LDA run on orthorhombic Ag₃Cu₃Sn₂ (Pmm2), ε_biax = +2% in the (001) plane finished: DOS within ~0.2 eV of EF = 0.250 states/eV per atom, average in-plane stress (tensile positive) = 2.556 GPa
PET-OMAD-S (machine-learned potential) run on hexagonal Sn₃C₂Ge (P6₃mc), +3% biaxial strain in (11-20), no Poisson relaxation finished: elastic strain energy = 21.08 meV atom⁻¹, average in-plane stress (tensile positive) = 5.365 GPa
PBE run on hexagonal Mo₃Ir₃Ge₂Si (P-6), cell parameters taken from Mo₃Co₃Ge₂Si finished: DOS within ~0.2 eV of EF = 0.809 states/eV per atom
PBE run on orthorhombic YRe₂SiC (Cmcm), ε_biax = -2% in the (001) plane finished: calculated band gap = 0.00 eV
PBEsol run on Ba3WO6 (R-3) finished: average electron effective mass = 1.01 m_0
PBEsol run on monoclinic lithium metaniobate (C2/m) finished: mass density = 4.127 g/cm³, average nearest-neighbor distance ⟨dNN⟩ = 1.969 Å, cell parameter a = 5.021 Å, cell parameter along the b axis = 9.617 Å, unit-cell parameter c = 5.037 Å, angle between the a and c axes of the conventional cell = 102.0 deg [lab value: LiNbO3 (R3c): density 4.7 g/cm³ (single crystal, Li-deficient)]
PBE run on hexagonal LiCo₆In₃Sb₃ (P-6m2) finished: DOS within ~0.4 eV of EF = 0.823 states/eV per atom
HSE06@PBE run on ZnSnO3 (C2/m) finished: calculated band gap = 3.22 eV [lab value: ZnSnO3 (R-3): optical gap 3.7 eV (at an unstated temperature, by optical absorption)]
B3LYP run on monoclinic Hf₂ZrTiO₈ (Pm), uniaxial strain ∥ [010]: +1.6% finished: calculated band gap = 4.90 eV
PBE run on monoclinic cadmium metastannate (C2/m) (remark: doubtful: it includes the strain energy of another functional's geometry) finished: E_f = -1.23 eV atom⁻¹
MACE-MPA-0 (machine-learned potential) run on trigonal Cd₂Zn₂S₃Se (P3m1), +1.5% biaxial strain in (0001), no Poisson relaxation finished: elastic strain energy = 3.884 meV atom⁻¹, average in-plane stress (tensile positive) = 1.665 GPa
PBEsol run on tetragonal La₂CdO₄ (I4/mmm), 4 GPa finished: mean atomic volume = 14.8 Å^3/atom